NaCrO2 (C2/m), on the lattice of NaVO2 / LDA / largest spin moment on one atom: 2.876 μB
orthorhombic potassium chromium niobium oxide (KCr3NbO9) (Pmn2_1, orthorhombic) / r²SCAN / largest spin moment on one atom: 2.370 μB
rhombohedral magnesium bismuth chromium oxide (MgBi2CrO6) (R3, rhombohedral) / PBE+U / largest spin moment on one atom: 2.770 μB
orthorhombic tungsten titanium oxide (WTi3O8) (Cmmm, orthorhombic) / revPBE / largest spin moment on one atom: 0.264 μB
LiNbO3-type TiFeO3, +1.6% [0001] uniaxial strain / GGA-PBE / largest spin moment on one atom: 3.288 μB / energy relative to the unstrained cell: 1.409 meV/atom / uniaxial stress, positive in tension: 2.563 GPa; vs measured: unstrained TiFeO3 (R-3): ordered moment = 4 μB (for Fe, approximate, neutron diffraction)
cubic cesium molybdenum sodium fluoride (Cs2MoNaF6) (Fm-3m, cubic), (111)-plane biaxial strain: +1.2% / GGA-PBEsol / largest spin moment on one atom: 2.515 μB
Ba2VO4 (P21/c) / PBE+U / largest spin moment on one atom: 0.950 μB
rutile ferrous fluoride (P4_2/mnm, tetragonal) / r2SCAN+rVV10 / largest spin moment on one atom: 3.408 μB; vs measured: ordered moment = 4.05 μB (rutile, powder, for Fe, neutron diffraction)
Ca5Mn4O9 (Cm) / r²SCAN / largest spin moment on one atom: 4.530 μB
glaserite-type K3ScV2O8 / PBE+U / largest spin moment on one atom: 0.000 μB
CrFeO3 (R3c) / GGA-PBE / largest spin moment on one atom: 3.629 μB
VBr3 (vanadium tribromide), 2D sheet / LAK / largest spin moment on one atom: 1.882 μB
K2Fe3PdO6 (R-3m) / PBE+U / largest spin moment on one atom: 3.730 μB
monoclinic zinc iron aluminum oxide (ZnFe2Al2O7) (C2/c, monoclinic) / PBE+U / largest spin moment on one atom: 4.260 μB
monoclinic titanium chromium silicide (Ti3Cr9Si4) (Pm, monoclinic) / GGA-PBE / largest spin moment on one atom: 0.000 μB
monoclinic cobalt zinc oxide (CoZnO2) (Cm, monoclinic), (001)-plane biaxial strain: -1% / BLYP / largest spin moment on one atom: 2.567 μB / energy relative to the unstrained cell: 0.994 meV/atom / mean in-plane stress, positive in tension: -1.401 GPa
monoclinic sodium lithium vanadium oxide (Na3LiV2O6) (C2/c, monoclinic) / PBE+U / largest spin moment on one atom: 1.050 μB
Mg3Mn18Sn7 (R3) / GGA-PBE / largest spin moment on one atom: 3.020 μB
perovskite RbMnF3 (Pm-3m), -2% biaxial strain in the (001) plane / GGA-PBEsol / largest spin moment on one atom: 4.049 μB / energy relative to the unstrained cell: 5.254 meV/atom / mean in-plane stress, positive in tension: -2.830 GPa
westerveldite (iron monoarsenide), (100)-plane biaxial strain: +1.5% / LAK / largest spin moment on one atom: 2.010 μB; vs measured: unstrained FeAs (MnP type, Pnma): ordered moment = 0.5 μB (for Fe, double helix magnetic order)
orthorhombic rubidium manganese fluoride (RbMn3F10) (Pmma, orthorhombic) / r²SCAN / largest spin moment on one atom: 4.040 μB
NiO (Fm-3m) / HSEsol (remark: not the ground state) / largest spin moment on one atom: 1.728 μB; vs measured: ordered moment = 2.2 μB (for Ni, 300 K, magnetic X-ray scattering)
tetragonal magnesium manganese telluride (Mg3MnTe4) (P-4m2, tetragonal) / LDA / largest spin moment on one atom: 4.280 μB
tetragonal Be-Cr-Pd compound Be15Cr6Pd8 (I-42m, tetragonal) / GGA-PBE / largest spin moment on one atom: 2.830 μB